- ScCuSe2 in P3m1, Cd substituting for Cu, 1 in 9: HSE06 theoretical largest eigenvalue gap in the neighborhood of the Fermi level 1.666 eV, theoretical electronic gap between occupied and empty levels 0.000 eV
- NaAgF2 in P63/mmc, no. 194, neutral V_Ag defect, 32 atoms per supercell: r2SCAN theoretical largest eigenvalue gap in the neighborhood of the Fermi level 1.616 eV, theoretical electronic gap between occupied and empty levels 0.000 eV
- Ga2S3 in I41md: HSE06 theoretical largest eigenvalue gap in the neighborhood of the Fermi level 3.711 eV, theoretical electronic gap between occupied and empty levels 3.711 eV; vs measured: Ga2S3 (Cc): band gap = 3.2 eV
- rutile SnO2 in P42/mnm, Si substituting for O, 1 in 16: HSE06 theoretical largest eigenvalue gap in the neighborhood of the Fermi level 1.700 eV, theoretical electronic gap between occupied and empty levels 0.854 eV; vs measured: undoped SnO2 (P42/mnm): band gap = 3.6 eV (300 K, optical)
- CoAsO4 in Pnc2: GW (G0W0@r²SCAN) theoretical largest eigenvalue gap in the neighborhood of the Fermi level 2.431 eV, theoretical electronic gap between occupied and empty levels 2.431 eV
- CdHgZnTe3 in P3m1, no. 156, Cu_Cd defect (site 2 of 2), 1/8 substitution: HSE06 theoretical largest eigenvalue gap in the neighborhood of the Fermi level 0.889 eV, theoretical electronic gap between occupied and empty levels 0.000 eV
- Rb2PdF3Cl in Amm2: r2SCAN theoretical largest eigenvalue gap in the neighborhood of the Fermi level 2.130 eV, theoretical electronic gap between occupied and empty levels 1.955 eV
- CdI2-type SiS2: HSE06+D3(BJ) theoretical largest eigenvalue gap in the neighborhood of the Fermi level 2.313 eV, theoretical electronic gap between occupied and empty levels 2.313 eV